DFT results

crystal & space group & system & method & remark & result & experiment \\
\hline
GaAl2As3 & Cm & - & GGA-PBE & - & volume per atom 24 Å^3/atom & - \\
ordered Ta$_{0.5}$Nb$_{0.5}$Ru & No. 139 & pressure: 10 GPa & LDA & - & D(E) averaged from about 0.2 eV below to about 0.2 eV above E$_F$ 1.064 states/eV per atom; average electron speed at the Fermi level 4.238 10⁵ m/s & - \\
W$_3$MoSe$_4$Te$_4$ & No. 25 & (010) biaxial strain, ε = +1.5% & mBJ & - & calculated lowest direct bandgap 0.929 eV & - \\
In5GaAs6 & P-4m2 & at 0.5 GPa & r²SCAN & doubtful: the pseudopotential, basis or grid may have caused an error; without LO-TO splitting & maximum zone-center phonon frequency (no LO-TO splitting) 249 cm-1 & - \\
NiZnSn$_2$ & No. 164 & - & LDA & - & E$_f$ -0.1 eV/atom & - \\
GaCrO$_3$ & No. 161 & using the InCrO$_3$ cell parameters & GGA-PBE & - & calculated band gap 1.2 eV & - \\
BaSc$_2$TiO$_6$ & No. 44 & - & GGA-PBEsol & - & lowest zone-centre optic mode frequency (negative when imaginary) 125.1 cm-1; ε$_∞$ (isotropic average) 5.109; long-wavelength refractive index n$_∞$ averaged over polarisation directions 2.260 & - \\
ordered Si$_{0.5}$Ge$_{0.5}$ & No. 164 & under biaxial strain of +2.4% in the (11-20) plane, other dimensions fixed & PET-OMat-S (machine-learned potential) & - & lowest zone-centre optic mode frequency (negative when imaginary) 86.16 cm-1 & - \\
GaN & - & - & GGA-PBEsol & without LO-TO splitting & maximum zone-center phonon frequency (no LO-TO splitting) 677 cm-1 & highest zone-centre phonon = 692 cm⁻¹ (300 K, inelastic x-ray scattering) \\
Co$_3$Cu$_4$ & No. 166 & (0001) biaxial strain, ε = +2% & GGA-PBEsol & - & relative change in the (0001) interplanar spacing -1.232 % & - \\
Ag$_2$V$_3$S$_6$Te & No. 189 & uniaxial [1-100] strain of -2.4% & PET-OMat-S (machine-learned potential) & - & volume per atom 18 Å^3/atom & unstrained Ag2V3S6Te (P-62m): volume = 17.74 Å³/atom (293 K, diffraction) \\
Ga3Sb2As & P3m1 & - & WC & - & volume per atom 27 Å^3/atom & - \\
LiBi & No. 123 & pressure: 2 GPa & GGA-PBE & - & lowest zone-centre optic mode frequency (negative when imaginary) 203.7 cm-1 & - \\
Pb$_2$ZrHfO$_6$ & No. 123 & pressure: 6 GPa & GGA-PBE & - & unit-cell parameter a 5.830 Å; unit-cell parameter c 4.122 Å; crystallographic density D$_x$ 9.246 g/cm3; average nearest-neighbour interatomic distance 2.228 Å; smallest first-neighbour distance of hafnium 2.053 Å; longest Hf–X distance (X = first-shell neighbor) 2.061 Å & - \\
Ge2Sc2Te5 & P-3m1 & +2% biaxial strain in the (0001) plane & rev-vdW-DF2 & - & calculated lowest direct bandgap 0.711 eV & - \\
In$_3$GaP$_2$As$_2$ & No. 8 & (010) biaxial strain, ε = -0.8% & HSE & - & calculated band gap 0.8 eV & - \\
RuCo4Ni2 & Cm & +0.8% biaxial strain in the (010) plane & GGA-PBEsol & - & calculated band gap 0.0 eV & - \\
BiSb$_3$Te$_6$ & No. 160 & under biaxial strain of +4.5% in the (010) plane, other dimensions fixed & PBE+D3(BJ) & - & average nearest-neighbour interatomic distance 3.074 Å; smallest first-neighbour distance of bismuth 3.079 Å; longest Bi–X distance (X = first-shell neighbor) 3.295 Å & - \\
BaSrHfTiO$_6$ & No. 47 & -3% [001] uniaxial strain, lateral dimensions fixed & PBE0+D3(BJ) & - & calculated band gap 4.7 eV & - \\
InBeN & No. 14 & - & PET-MAD-S 1.6 (machine-learned potential) & - & E$_f$ -0.5 eV/atom & - \\
ordered Ge$_{0.125}$Si$_{0.875}$ & No. 25 & - & HSE & - & calculated lowest direct bandgap 1.256 eV & - \\
Li$_4$Mg$_2$PbSn & No. 166 & uniaxial [0001] strain of +1.5% & GGA-PBE & - & unit-cell parameter a 4.768 Å; unit-cell parameter c 23.74 Å; crystallographic density D$_x$ 4.288 g/cm3; average nearest-neighbour interatomic distance 2.919 Å; smallest first-neighbour distance of lithium 2.912 Å; longest Li–X distance (X = first-shell neighbor) 3.006 Å & - \\
AsB$_3$O$_6$ & No. 5 & - & SevenNet-l3i5 (machine-learned potential) & - & E$_f$ -2.1 eV/atom & - \\
W$_2$MoReS$_8$ & No. 156 & uniaxial [11-20] strain of +2.4% & GGA-PBE & - & D(E) averaged from about 0.4 eV below to about 0.4 eV above E$_F$ 0.255 states/eV per atom & - \\